Q: What does DFT-PBE give for Pb₂SnTiO₆ (Pmm2, #25)?
A: The mass density is 7.553 g cm⁻³, the mean nearest-neighbour distance is 2.042 Å, the lattice parameter a is 3.875 Å, the lattice parameter b is 7.747 Å, the lattice parameter c is 4.958 Å and the ⟨dNN⟩ (Sn site, 5-fold coordination) is 2.048 Å.

Task: estimate the DFT-r2SCAN result for WPt₃Si₄ (Pm, #6).
Answer: mass density 12.16 g cm⁻³, mean nearest-neighbour distance 2.451 Å, lattice parameter a 5.635 Å, lattice parameter b 3.416 Å, lattice parameter c 6.255 Å and angle β between the conventional lattice vectors a and c 90.67 °

In experiments on AlN (Fm-3m), a = 4.045 Å (powder). In experiments on AlN (wurtzite, P63mc), the density is 3.26 g/cm³ (300 K).
Q: What does DFT-PBE give for AlN (aluminium nitride) (Fm3̄m, #225)?
A: The mass density is 4.041 g cm⁻³, the mean nearest-neighbour distance is 2.035 Å, the lattice parameter a is 4.069 Å and the smallest separation between any aluminum atom and another atom is 2.035 Å.

Q: What does DFT-PBEsol give for Zr₃Si₃N₈ (R3, #146)?
A: The mass density is 4.784 g cm⁻³, the mean nearest-neighbour distance is 1.809 Å, the lattice parameter a is 9.185 Å, the lattice parameter c is 6.699 Å and the ⟨dNN⟩ (Zr site, 4-fold coordination) is 2.101 Å.

Task: estimate the DFT-PBEsol result for Hf₂ZrCN₂ (C2/m, #12) (C2/m order).
Answer: mass density 11.45 g cm⁻³, mean nearest-neighbour distance 2.249 Å, lattice parameter a 5.577 Å, lattice parameter b 9.662 Å, lattice parameter c 5.578 Å and angle β between the conventional lattice vectors a and c 109.5 °

Task: estimate the DFT-PBE result for PbZrTe3 (P4mm).
Answer: mass density 5.774 g cm⁻³, mean nearest-neighbour distance 2.861 Å, lattice parameter a 5.540 Å, lattice parameter c 6.383 Å and mean distance between the Te site and its first-shell neighbors 2.859 Å

Q: What does DFT-r2SCAN give for Mg₄SSe₂Te (Cm, #8)?
A: The mass density is 3.203 g cm⁻³, the mean nearest-neighbour distance is 2.541 Å, the lattice parameter a is 14.04 Å, the lattice parameter b is 4.244 Å, the lattice parameter c is 7.340 Å and the angle β between the conventional lattice vectors a and c is 100.4 °.

Q: What does DFT-PBE give for Sr₂PtO₂S₂ (Imm2, #44)?
A: The mass density is 5.764 g cm⁻³, the mean nearest-neighbour distance is 2.283 Å, the lattice parameter a is 4.126 Å, the lattice parameter b is 4.600 Å, the lattice parameter c is 14.16 Å and the ⟨dNN⟩ (Pt site, 3-fold coordination) is 2.085 Å.

Q: What does DFT-PBEsol give for ordered Si₀.₅Sn₀.₅ (Cm, #8)?
A: The mass density is 4.602 g cm⁻³, the mean nearest-neighbour distance is 2.481 Å, the lattice parameter a is 13.96 Å, the lattice parameter b is 4.190 Å, the lattice parameter c is 5.990 Å and the angle β between the conventional lattice vectors a and c is 114.9 °.

Task: estimate the DFT-r2SCAN result for NbMoSi₄ (Cmme, #67).
Answer: mass density 5.958 g cm⁻³, mean nearest-neighbour distance 2.630 Å, lattice parameter a 4.591 Å, lattice parameter b 7.991 Å, lattice parameter c 9.153 Å and ⟨dNN⟩ (Nb site, 10-fold coordination) 2.660 Å

Q: What does DFT-PBEsol give for AgPd₂Sn (R3m, #160)?
A: The mass density is 11.10 g cm⁻³, the mean nearest-neighbour distance is 2.721 Å, the lattice parameter a is 4.518 Å, the lattice parameter c is 22.31 Å and the mean distance between the Pd site and its first-shell neighbors is 2.918 Å.

Q: What does DFT-PBE give for AsAl₃B₂N₆ (P3m1, #156)?
A: The mass density is 3.756 g cm⁻³, the mean nearest-neighbour distance is 1.742 Å, the lattice parameter a is 2.928 Å, the lattice parameter c is 15.58 Å and the ⟨dNN⟩ (As site, 4-fold coordination) is 2.196 Å.

Q: What does r2SCAN+rVV10 give for SnMoTe₄ (P2/m, #10)?
A: The mass density is 6.915 g cm⁻³, the mean nearest-neighbour distance is 2.763 Å, the lattice parameter a is 6.246 Å, the lattice parameter b is 3.725 Å, the lattice parameter c is 7.509 Å and the angle β between the conventional lattice vectors a and c is 94.71 °.

Q: What does DFT-PBE give for Pb₂Sn₂N₃F₃ (Pmmm, #47)?
A: The mass density is 8.156 g cm⁻³, the mean nearest-neighbour distance is 2.280 Å, the lattice parameter a is 3.964 Å, the lattice parameter b is 4.256 Å, the lattice parameter c is 9.061 Å and the ⟨dNN⟩ (Sn site, 6-fold coordination) is 2.168 Å.

Q: What does r2SCAN+rVV10 give for HfSi₄C₃Ge₂ (R3m, #160)?
A: The mass density is 5.620 g cm⁻³, the mean nearest-neighbour distance is 2.089 Å, the lattice parameter a is 3.059 Å, the lattice parameter c is 51.63 Å and the mean distance between the Hf site and its first-shell neighbors is 2.166 Å.

In experiments on BiOCl (amorphous), the density is 7.72 g/cm³ (288 K).
Q: What does PBE+D3(BJ) give for BiOCl (Pnma)?
A: The mass density is 7.437 g cm⁻³, the mean nearest-neighbour distance is 2.445 Å, the lattice parameter a is 7.139 Å, the lattice parameter b is 3.832 Å, the lattice parameter c is 8.502 Å and the ⟨dNN⟩ (O site, 3-fold coordination) is 2.248 Å.

Q: What does DFT-PBEsol give for BaIn2Si2O8 (P-3)?
A: The mass density is 4.199 g cm⁻³, the mean nearest-neighbour distance is 1.767 Å, the lattice parameter a is 5.477 Å, the lattice parameter c is 8.389 Å and the ⟨dNN⟩ (In site, 4-fold coordination) is 2.032 Å.

Task: estimate the DFT-PBEsol result for NiZr (Pm-3m).
Answer: mass density 7.841 g cm⁻³, mean nearest-neighbour distance 2.742 Å, lattice parameter a 3.166 Å and ⟨dNN⟩ (Zr site, 8-fold coordination) 2.742 Å

Q: What does DFT-PBEsol give for K₄ZrCO₆ (Imm2, #44)?
A: The mass density is 2.807 g cm⁻³, the mean nearest-neighbour distance is 1.945 Å, the lattice parameter a is 6.768 Å, the lattice parameter b is 10.22 Å, the lattice parameter c is 6.084 Å and the ⟨dNN⟩ (Zr site, 3-fold coordination) is 1.951 Å.

Q: What does DFT-PBEsol give for CdHgZn2Te4 (P3m1)?
A: The mass density is 6.405 g cm⁻³, the mean nearest-neighbour distance is 2.692 Å, the lattice parameter a is 4.418 Å, the lattice parameter c is 14.63 Å and the ⟨dNN⟩ (Te site, 4-fold coordination) is 2.721 Å.

Q: What does DFT-PBEsol give for ordered InP₀.₂₅Sb₀.₇₅ (P3m1, #156)?
A: The mass density is 5.514 g cm⁻³, the mean nearest-neighbour distance is 2.715 Å, the lattice parameter a is 4.487 Å, the lattice parameter c is 14.78 Å and the ⟨dNN⟩ (P site, 4-fold coordination) is 2.650 Å.

When Hf3N4 (cubic (c-Hf3N4), I-43d) is measured, the density is 13.06 g/cm³.
Task: estimate the DFT-PBE result for spinel trihafnium tetranitride.
Answer: mass density 10.42 g cm⁻³, mean nearest-neighbour distance 2.126 Å, lattice parameter a 9.102 Å and mean distance between the Hf site and its first-shell neighbors 2.178 Å

Q: What does DFT-PBE give for Au2InSb (P21/m)?
A: The mass density is 11.32 g cm⁻³, the mean nearest-neighbour distance is 2.856 Å, the lattice parameter a is 5.695 Å, the lattice parameter b is 5.743 Å, the lattice parameter c is 5.745 Å and the angle β between the conventional lattice vectors a and c is 100.2 °.

As measured, AlIr (Pm-3m) has a density of 13.709 g/cm³ (X-ray) and a = 2.983 Å (powder).
Task: estimate the DFT-PBEsol result for B2 AlIr (Pm-3m).
Answer: mass density 13.57 g cm⁻³, mean nearest-neighbour distance 2.592 Å, lattice parameter a 2.993 Å and ⟨dNN⟩ (Ir site, 8-fold coordination) 2.592 Å

Q: What does DFT-PBE give for TiTaCo₂Si₂ (P2₁/m, #11)?
A: The mass density is 8.465 g cm⁻³, the mean nearest-neighbour distance is 2.395 Å, the lattice parameter a is 6.178 Å, the lattice parameter b is 3.672 Å, the lattice parameter c is 6.967 Å and the angle β between the conventional lattice vectors a and c is 90.04 °.

Experimentally, BaB6 (Pm-3m) has a density of 4.39 g/cm³ and a = 4.262 Å (D2_1).
Task: estimate the DFT-PBEsol result for BaB₆ (barium boride) (Pm3̄m, #221).
Answer: mass density 4.378 g cm⁻³, mean nearest-neighbour distance 1.938 Å, lattice parameter a 4.249 Å and ⟨dNN⟩ (Ba site, 24-fold coordination) 3.128 Å

Q: What does DFT-PBE give for SnCSi2O8 (P3)?
A: The mass density is 2.849 g cm⁻³, the mean nearest-neighbour distance is 1.549 Å, the lattice parameter a is 4.954 Å, the lattice parameter c is 8.634 Å and the ⟨dNN⟩ (Sn site, 4-fold coordination) is 1.980 Å.

Q: What does PBE+D3(BJ) give for WTiSSe₃ (P3m1, #156)?
A: The mass density is 7.024 g cm⁻³, the mean nearest-neighbour distance is 2.499 Å, the lattice parameter a is 3.314 Å, the lattice parameter c is 12.45 Å and the ⟨dNN⟩ (Ti site, 6-fold coordination) is 2.528 Å.

Q: What does DFT-PBE give for NbSiC₂ (R3m, #160)?
A: The mass density is 4.858 g cm⁻³, the mean nearest-neighbour distance is 1.966 Å, the lattice parameter a is 3.206 Å and the ⟨dNN⟩ (Nb site, 4-fold coordination) is 2.088 Å.

Task: estimate the rev-vdW-DF2 result for Ge2SbAlTe5 (P3m1) (P3m1 order with 10% unlike pairs).
Answer: mass density 6.048 g cm⁻³, mean nearest-neighbour distance 2.883 Å, lattice parameter a 4.136 Å and lattice parameter c 34.55 Å

As measured, BaSnO3 (Pm-3m) has a density of 7.23 g/cm³ (cubic perovskite, calculated from measured lattice constant) and a = 4.108 Å (cubic perovskite).
Q: What does DFT-r2SCAN give for cubic barium metastannate (Pm3̄m, #221)?
A: The mass density is 7.160 g cm⁻³, the mean nearest-neighbour distance is 2.237 Å, the lattice parameter a is 4.131 Å and the ⟨dNN⟩ (Ba site, 12-fold coordination) is 2.921 Å.

Task: estimate the DFT-PBEsol result for Ti₄CN₃ (Pm3̄m, #221) (-1% uniaxial strain along [110]).
Answer: mass density 5.436 g cm⁻³, mean nearest-neighbour distance 2.105 Å, shortest C nearest-neighbour distance 2.105 Å, longest center-to-vertex distance in the C coordination polyhedron 2.116 Å and ⟨ε⊥⟩ 0.234 %